DFT results

Ga2GeS4 [C2/m]
functional: DFT-HSE06
hole Fermi surface complexity factor (HSE06): 4.4
HSE06 hole effective mass along the lightest direction: 0.21 m_e
largest eigenvalue of the HSE06 hole effective mass tensor: 1.72 m_e
HSE06 minimum direct VB1–VB2 splitting near the VBM: 1.64 eV
assured hole Fermi surface complexity factor (HSE06): 1.8
assured valence-band density of states effective mass at the HSE06 level: 0.46 m_e

Tl3ErSe3 [P2_1/m]
functional: DFT-r2SCAN
ρ: 7.49 g/cm3
decomposition energy ΔE_d (compound minus competing phases): -4 meV/atom

LuWO4 [P2/c]
functional: r2SCANh
calculated E_g (direct): 1.43 eV
ρ: 10.01 g/cm3
decomposition energy ΔE_d (compound minus competing phases): 55 meV/atom

ScInS3 [Fddd]
functional: DFT-r2SCAN
E_form: -1.4 eV/atom

Bi4Sb2S9 [P2_1/m]
functional: r2SCAN+rVV10
magnetization M: 0.0 Bohr magnetons per atom

Sc3AlB [Pm-3m]
functional: RPA on RPBE's orbitals, for r2SCAN's lowest face
surface energy in the random phase approximation: 1.31 J/m2

ScAgIn2 [P4/mmm]
functional: DFT-r2SCAN
average volume per atom: 21 Å3/atom

ScHf [P-6m2]
functional: DFT-PBEsol
E_form: 0.0 eV/atom

Pb2CdTeO6 [C2/c]
functional: r2SCAN+rVV10
compression modulus: 120 GPa

Ac3Al5O12 [Ia-3d]
functional: DFT-HSE06
magnetization M: 0.0 Bohr magnetons per atom

Cu2GaAlSe2S2 [C2], (1 0 0) face
functional: DFT-r2SCAN
E_surf: 0.8 J/m2

Na2Pb(BO3)2 [R-3]
functional: DFT-r2SCAN
calculated E_g: 2.1 eV

CuVO(SeO3)2 [P2_1/c]
functional: r2SCAN+U+rVV10
magnetization M: 0.0 Bohr magnetons per atom

CuInGeS4 [I-4]
functional: DFT-HSE06
calculated E_g: 1.9 eV

Hg11Cd12CoO24 [C2/m]
functional: DFT-r2SCAN
remark: the magnetic order is undecided
maximum magnetic moment on an individual atom: 2.26 μ_B
saturation magnetisation μ_0M_s: 0.04 T
energy gain of the FM state over the most stable alternative spin configuration: 0.0 meV per magnetic atom

Sr8Hg7BeS16 [P-1]
functional: DFT-r2SCAN
ρ: 4.45 g/cm3
decomposition energy ΔE_d (compound minus competing phases): 93 meV/atom
cohesive energy: 3.48 eV/atom

Ti2MoZn [P4/mmm]
functional: DFT-r2SCAN
magnetization M: 0.0 Bohr magnetons per atom

VMo12Si23 [P1], (1 0 1) face
functional: DFT-r2SCAN
E_surf: 2.0 J/m2

FeCo6Al5 [Cmmm], (010) surface
functional: DFT-r2SCAN
E_surf: 2.1 J/m2

CaGa2O4 [P2_1/c]
functional: an optimally tuned hybrid (PBE-based)
short-range HFX fraction α_SR (tuned): 28.8 %
spread of the Wannier function used for tuning: 1.05 Å²

Th5Ge3 [P6_3/mcm]
functional: DFT-r2SCAN
average volume per atom: 28 Å3/atom

Hf3NbB4 [Amm2]
functional: DFT-r2SCAN
elongation of the crystal's equilibrium form: 1.06
degree of flatness of the equilibrium particle shape: 1.17
proportion of the equilibrium particle surface occupied by the dominant facet type: 37 %
weighted surface energy of the Wulff shape: 2.68 J/m2
5 nm particle formation energy: -0.526 eV/atom
sphericity Ψ of the equilibrium particle shape: 0.94

chalcopyrite CuBSe2 [I-42d]
functional: r2SCAN+rVV10
ρ: 5.77 g/cm3
decomposition energy ΔE_d (compound minus competing phases): 33 meV/atom
cohesive energy: 4.15 eV/atom

Al2GeTe [I-42d], start: r²SCAN
functional: GW (G0W0@r2SCAN)
calculated E_g: 1.9 eV

Ca2Rh3Zn [R-3m], (0001) face
functional: RPBE
RPBE adsorption energy of N: -1.06 eV

Bi16O16(CO3)(SO3)7 [P1], (100) surface
functional: DFT-r2SCAN
E_surf: 0.5 J/m2

ZnWO4 [P2/c]
functional: r2SCAN+U
compression modulus: 162 GPa
experiment: bulk modulus = 153 GPa (ultrasonic velocities)

LaHfPt [P4/nmm]
functional: DFT-r2SCAN
average volume per atom: 25 Å3/atom

Er2MgTe4 [Fd-3m], (1 1 1) face
functional: r2SCAN+rVV10
E_surf: 0.7 J/m2

orthorhombic SrZrO3 [Pnma], (0 1 0) face
functional: r2SCAN+rVV10
E_surf: 1.4 J/m2

stannite Cu2CdGeTe4, O in an interstitial position
functional: r2SCAN+rVV10, against HSE06's band edges
acceptor level position above E_v: 0.29 eV
deepest defect energy level (above the VBM or below the CBM, whichever is closer): 0.29 eV

PrLu8Y7O16(O2)8 [Cm]
functional: DFT-r2SCAN
ρ: 7.33 g/cm3
decomposition energy ΔE_d (compound minus competing phases): 23 meV/atom